DFT results

BrCl<sub>2</sub>CsPb perovskite (P4/mmm), biaxially strained by -2% in the (100) plane by DFT (r2SCAN) → mean atomic volume 37.0 Å^3/atom
SnSi2Ge3 (I-4m2) by revPBE → mean atomic volume 25.0 Å^3/atom
Lu<sub>3</sub>P<sub>4</sub>Zr (Pm-3m) by PET-OMAD-S (machine-learned potential) → mean atomic volume 19.4 Å^3/atom
orthorhombic iron tetraboride, external pressure of 10 GPa by DFT (PBE) → mean atomic volume 7.0 Å^3/atom [experiment: FeB4 (Pnnm) at ambient pressure: volume = 7.28 Å³/atom (diffraction)]
AlCZr<sub>2</sub> MAX phase, uniaxially strained by -0.5% along [0001] by DFT (r2SCAN) → mean atomic volume 17.3 Å^3/atom
CaNi2Pb2O7 (Cmc21) by PBE+U → mean atomic volume 12.7 Å^3/atom
AsBiCa<sub>2</sub>K<sub>2</sub> (P4mm) by LAK → mean atomic volume 37.5 Å^3/atom
CaLiMg<sub>2</sub> (P4/mmm), biaxially strained by +1.2% in the (001) plane by SCAN → mean atomic volume 26.1 Å^3/atom
Ni3CoAl6 (P3m1) by PET-OMat-S (machine-learned potential) → mean atomic volume 13.8 Å^3/atom
MgO<sub>6</sub>Sn<sub>2</sub>Zn (R3), biaxially strained by +2.4% in the (0001) plane by DFT (PBEsol) → mean atomic volume 11.7 Å^3/atom
manganese tungsten oxide (Cmmm), NM calculation by DFT (PBEsol) → mean atomic volume 9.9 Å^3/atom [experiment: MnWO4 (P2/c): volume = 11.53 Å³/atom (diffraction)]
MoS<sub>2</sub>Se<sub>2</sub>W (R3m), external pressure of 1 GPa by GFN1-xTB (tight binding) → mean atomic volume 17.8 Å^3/atom
LaLiMo<sub>2</sub>O<sub>8</sub> (I-4), external pressure of 4 GPa by MACE-MPA-0 (machine-learned potential) → mean atomic volume 13.2 Å^3/atom
AlB<sub>7</sub>N<sub>8</sub> (Cmm2), uniaxially strained by -1% along [001] by PET-OMat-S+D3(BJ) (machine-learned potential) → mean atomic volume 9.2 Å^3/atom
InAlO3 (R3) by SevenNet-l3i5 (machine-learned potential) → mean atomic volume 11.2 Å^3/atom
ordered In<sub>0.4</sub>Sc<sub>0.6</sub>N (Immm) by DFT (PBEsol) → mean atomic volume 11.8 Å^3/atom
O<sub>6</sub>ReW (P4/mmm), biaxially strained by +3% in the (110) plane by PET-MAD-S 1.6 (machine-learned potential) → mean atomic volume 13.9 Å^3/atom
hexagonal diamond elemental silicon, biaxially strained by +0.5% in the (10-10) plane by LAK → mean atomic volume 20.5 Å^3/atom [experiment: unstrained Si (Fd-3m): volume = 20.02 Å³/atom (298 K, diffraction)]
AsBrHg<sub>2</sub> (R3m) by PW91 → mean atomic volume 31.1 Å^3/atom
lithium indium disulfide (P3m1) by SevenNet-l3i5 (machine-learned potential) → mean atomic volume 24.0 Å^3/atom [experiment: LiInS2 (Pna21): volume = 22.43 Å³/atom (diffraction)]
AgAsBa (P6<sub>3</sub>/mmc), biaxially strained by +1.5% in the (10-10) plane by MACE-MPA-0 (machine-learned potential) → mean atomic volume 28.9 Å^3/atom [experiment: unstrained AgAsBa (P63/mmc): volume = 27.32 Å³/atom (diffraction)]
IrRh2Sn (I4/mmm) by DFT (PBE) → mean atomic volume 15.7 Å^3/atom
Al<sub>2</sub>InScSe<sub>6</sub> (R3) by DFT (PBEsol) → mean atomic volume 22.4 Å^3/atom
KRbY2Cd2As4 (Cm), -1.5% biaxial strain in the (001) plane by PET-OMAD-S+D3(BJ) (machine-learned potential) → mean atomic volume 24.7 Å^3/atom
chromium monoboride (Cmcm), uniaxially strained by +2% along [010] by r2SCAN+rVV10 → mean atomic volume 8.3 Å^3/atom [experiment: unstrained CrB (Cmcm): volume = 8.50 Å³/atom (diffraction)]
ordered Sc<sub>0.5</sub>Ga<sub>0.5</sub>N (R-3m), biaxially strained by -0.5% in the (0001) plane by DFT (PBE) → mean atomic volume 10.6 Å^3/atom
AuNiSn<sub>2</sub> (P-3m1) by SevenNet-0 (machine-learned potential) → mean atomic volume 20.3 Å^3/atom
Cd<sub>6</sub>S<sub>3</sub>Se<sub>2</sub>Te (P31m), uniaxially strained by -3% along [1-100] by Stillinger-Weber (force field) → mean atomic volume 26.7 Å^3/atom
wurtzite gallium monoarsenide (P6<sub>3</sub>mc), biaxially strained by -2.4% in the (0001) plane by DFT (PBE) → mean atomic volume 22.8 Å^3/atom [experiment: unstrained GaAs (F-43m): volume = 22.59 Å³/atom (diffraction)]
tetragonal tin monophosphide by PET-OMAD-S (machine-learned potential) → mean atomic volume 21.6 Å^3/atom
WZ aluminium arsenide by r2SCAN+rVV10 → mean atomic volume 22.7 Å^3/atom [experiment: AlAs (F-43m): volume = 22.67 Å³/atom (diffraction)]
Al<sub>2</sub>NiRh (P4/mmm), uniaxially strained by -1.2% along [001] by DFT (PBE) → mean atomic volume 12.8 Å^3/atom